DFT (r2SCAN) predicts that Cl replacing O (Cl_O) (next to 1 Sn and 1 Zr) in Ba₂ZrSnO₆ [P4/mmm] (1 in 24) (remark: doubtful) has a total magnetic moment per cell of 0.333 μB and a largest local spin magnetic moment μ_spin of 0.019 μB.
DFT (PBEsol) gives body-centered tetragonal ZnO (110) (17.6 Å film) a VBM depth below vacuum of 5.97 eV. In experiments on ZnO (P63mc), the ionisation energy is 7.92 eV.
DFT (r2SCAN) predicts that SnGe₃ (112̄0) [R3m] (6.3 Å film, hydrogen-capped) has a calculated minimum direct band gap of 1.661 eV.
DFT (PBE) predicts that Cl replacing B (Cl_B) in LiB₂C₄ [Cmmm] (1 in 8) has a N(E) within ~0.4 eV of E_F of 0.067 states/eV per atom.
DFT (PBEsol) predicts that TiCrH (110) [Amm2] (5.0 Å film) (remark: doubtful) has a vacuum work function of 3.64 eV.
DFT (r2SCAN) gives RuCuAl (110) [F4̄3m] (9.9 Å film) an average nearest-neighbor distance of 2.444 Å, a geometric slab thickness excluding atomic radii of 8.325 Å and a shortest interatomic contact of 2.403 Å.
RPBE+D3 gives alpha-KBH₄ (110) [F4̄3m] (11.9 Å film) an electron affinity χ of 1.31 eV.
SevenNet-l3i5 (machine-learned potential) gives Zn₄SSeTe₂ (112̄0) [P3m1] (8.2 Å film) a specific surface energy of 0.17 J/m².
MACE-MPA-0 (machine-learned potential) gives neutral interstitial O (Oᵢ) in TaSi₂ [P3₂12] (27-atom cell, Ta-rich) a formation energy E_f of 0.44 eV.
DFT (r2SCAN) predicts that chalcopyrite AgAlSe₂ (110) (4.3 Å film) has a VBM depth below vacuum of 6.42 eV.
DFT (r2SCAN) gives alpha-NaHg (001) (10.7 Å film) a calculated E_g of 0.00 eV.
revPBE gives Li₃TlSe₃ [Pm3̄m] a bulk modulus B_0 of 32 GPa.
HSE06@PBE gives AgAlS₂ (112̄0) [P3m1] (15.7 Å film) a calculated minimum direct band gap of 2.602 eV. When bulk AgAlS2 (I-42d) is measured, the band gap is 3.13 eV (single crystal, room-temperature gap).
DFT (PBEsol) gives CdZnSe₂ (112̄0) [P3m1] (8.3 Å film) a VBM depth below vacuum of 5.84 eV.
MS2 predicts that NaCl-type LiF (001) (9.8 Å film) has an electron affinity χ of 0.58 eV. As measured, LiF (Fm-3m) has an electron affinity of 1 eV (nanostructure, 15 nm nanocrystalline film on Si(001), not epitaxial, (e).
PET-OMAD-S (machine-learned potential) predicts that ZnSnPAs (112̄0) [R3m] (6.2 Å film) has a specific surface energy of 0.66 J/m².
SevenNet-0 (machine-learned potential) predicts that monoclinic AlGaO₃ [C2/m] has a highest Gamma-point phonon wavenumber of the calculated cell of 759.4 cm⁻¹ and a mixing enthalpy with respect to C2/m Ga₂O₃ and C2/m Al₂O₃ of 7.292 meV per atom.
DFT (PBEsol) predicts that Te replacing Cl (Te_Cl) (9-fold site) in BaSrF₂ClI [Pm] (12.5% Te) has a calculated largest gap near E_F of 2.868 eV and a calculated energy gap between occupied and unoccupied states of 0.413 eV.
DFT (PBEsol) predicts that SbAs₄P₃ [R3m] has a volume per atom of 20.7 Å^3/atom.
AM05 predicts that Li substituting for Zn in Zn2C [Pnnm] (1 in 16) (remark: doubtful: it includes the strain energy of another functional's geometry) has a substitution energy of -0.47 eV.
hybrid DFT (HSE06) predicts that TiSi₃C₄ (112̄0) [P3m1] (6.3 Å film) has a VBM depth below vacuum of 5.48 eV.
DFT (PBE) predicts that Ta₂NbC₃ (001) [Immm] (4.7 Å film) has a N(E) within ~0.2 eV of E_F of 0.703 states/eV per atom.
DFT (PBE) gives TaNbP₂ [Imm2] a formation enthalpy of -1.01 eV per atom.
DFT (r2SCAN) gives a neutral Zr monovacancy (V_Zr) in cubic ZrN (32-atom cell, N-rich) a formation energy E_f of -1.09 eV.
DFT (PBEsol) gives Ti replacing Ga (Ti_Ga) in LiGaTe₂ [R3m] (1 in 7) a N(E) within ~0.4 eV of E_F of 0.175 states/eV per atom, a near-E_F spin polarization of 37.01 %, a total magnetic moment per cell of 0.905 μB and a largest local spin magnetic moment μ_spin of 0.494 μB.
rev-vdW-DF2 gives ZrTe₅ [Cmcm] a volume per atom of 33.5 Å^3/atom.
DFT (PBEsol) gives alpha-PbO2-type SnO₂ (100) (4.8 Å film) a VBM depth below vacuum of 7.66 eV. Experimentally, SnO2 (P42/mnm) has an ionisation energy of 7.9 eV (valence band maximum relative to vacuum).
HSE06@PBE predicts that a nanosheet of Mo₃Se₅Te [Cm] (1 layer) (remark: doubtful) has a VBM depth below vacuum of 5.15 eV.
PBE+D3(BJ) gives SrCdSbF (100) [P4/nmm] (8.9 Å film) (remark: doubtful: it includes the strain energy of another functional's geometry) a specific surface energy of 0.76 J/m².
PET-OMat-S (machine-learned potential) predicts that W substituting for Hf in HfZrC [Pmn21] (1 in 8) has a substitution energy of 0.67 eV.
SevenNet-l3i5 (machine-learned potential) predicts that Ba₃PbS₂O₁₀ [Cm] has a Voigt–Reuss–Hill shear modulus of 8.45 GPa, an E_VRH of 23.30 GPa, a highest Gamma-point phonon wavenumber of the calculated cell of 1099 cm⁻¹, a mixing enthalpy with respect to C2/m Pb₂SO₅ and C2/m Ba₂SO₅ of -58.91 meV per atom, a Voigt-Reuss-Hill Poisson ratio ν_VRH of 0.378 and a polycrystalline longitudinal sound velocity of 2.994 km s⁻¹.
DFT (PBEsol) predicts that a neutral Y-on-Rh antisite in YRh2 [Fd-3m] (24-atom cell, Y-rich) has a formation energy E_f of 0.65 eV.